DFT results

Q: What does r2SCAN+rVV10 give for HgP2 (Pna2_1)?
A: The total magnetic moment per atom is 0.0 μ_B/atom.

Q: What does DFT-PBE give for orthorhombic LuFeO3 (compare: mixture)?
A: The V_atom (PBE) is 11.14 Å³/atom, the PBE formation energy is -2.368 eV atom⁻¹ and the largest local magnetic moment in PBE is 3.53 μB.
When it is measured, the volume is 10.94 Å³/atom (diffraction).